Al5As3S3 in Pmm2, no. 25 by HSE06+D3 => volume 21.9 Å³ per atom
Au2SrZn4 in Pnma, no. 62 by r2SCAN => volume 18.3 Å³ per atom
Al2N3Ti5 in R-3m, no. 166 by r2SCAN => volume 12.3 Å³ per atom
Zr2Ni3Si4 in Cmce by PBEsol => volume 13.4 Å³ per atom
CuMnVO4 in Cmcm by r2SCAN+U => volume 11.6 Å³ per atom; vs experiment: volume = 11.67 Å³/atom (293 K, diffraction)
NbTe5 in Cmcm, no. 63 by optB86b-vdW => volume 31.0 Å³ per atom
Mg5Pd2 in P63/mmc, no. 194 by r2SCAN => volume 18.8 Å³ per atom; vs experiment: volume = 18.99 Å³/atom (diffraction)
As2I3La4 in P-3m1, no. 164 by r2SCAN+rVV10 => volume 34.4 Å³ per atom
B2Co2Nd in I4/mmm, no. 139 by r2SCAN => volume 12.6 Å³ per atom; vs experiment: B2Co2Nd (P-1): volume = 12.69 Å³/atom (300 K, diffraction)
Ni4Pt5 in C2/m, no. 12 by r2SCAN+rVV10 => volume 13.3 Å³ per atom
Sb4SeY5 in Immm, no. 71 by r2SCAN => volume 28.8 Å³ per atom
BiCa2CrO6 in Cmc21, no. 36 by r2SCAN+U => volume 14.5 Å³ per atom
Nd5InTe4 in I4/m by r2SCAN+rVV10 => volume 32.1 Å³ per atom
Pr2BiVO8 in I-4m2 by r2SCAN => volume 16.1 Å³ per atom
CaHg3Se4 in P-43m, no. 215 by r2SCAN+rVV10 => volume 30.4 Å³ per atom
HgGa4Sb4Te in Imm2 by r2SCAN+rVV10 => volume 29.6 Å³ per atom
Ge4Ti3Zr2 in P21/c, no. 14 by r2SCAN => volume 17.1 Å³ per atom
C2GeHf3 in P63/mmc, no. 194 by r2SCAN => volume 14.7 Å³ per atom
MoO40Sn3Ti16 in P1, no. 1 by r2SCAN => volume 10.8 Å³ per atom
barium stannate in C2/c, no. 15 by r2SCAN => volume 19.9 Å³ per atom; vs experiment: BaSnO3 (Pm-3m): volume = 13.87 Å³/atom (diffraction)
Pb9As4S15 in R3m by r2SCAN+rVV10 => volume 25.4 Å³ per atom; vs experiment: volume = 25.38 Å³/atom (diffraction)
Bi2Th in P4/nmm, no. 129 by r2SCAN+rVV10 => volume 31.7 Å³ per atom; vs experiment: volume = 31.27 Å³/atom (diffraction)
Y5Ta2O12 in C2/m by r2SCAN => volume 13.4 Å³ per atom
As2SeTe2 in R-3m, no. 166 by r2SCAN+D4 => volume 26.8 Å³ per atom
YTaN3 in P21/c by r2SCAN => volume 12.7 Å³ per atom
CrB-type vanadium monoboride by r2SCAN+rVV10 => volume 8.9 Å³ per atom; vs experiment: volume = 9.16 Å³/atom (295 K, diffraction)
LiGa(BO3)(OH)·H2O in Cc by r2SCAN+rVV10 => volume 10.6 Å³ per atom
O7SbSm3 in Cmcm, no. 63 by r2SCAN => volume 14.1 Å³ per atom
Fe5Zn3 in Cmmm, no. 65 by r2SCAN => volume 12.6 Å³ per atom
Ag2BaGe2 in I4/mmm, no. 139 by PBEsol => volume 22.1 Å³ per atom; vs experiment: volume = 22.42 Å³/atom (diffraction)
double perovskite LaMgNaO6W in C2/m, no. 12 by HSE06 => volume 12.0 Å³ per atom; vs experiment: volume = 12.05 Å³/atom (diffraction)
strontium metatantalate in Pm-3, no. 200 by r2SCAN+rVV10 => volume 13.6 Å³ per atom; vs experiment: SrTa2O6 (Pnma): volume = 13.12 Å³/atom (diffraction)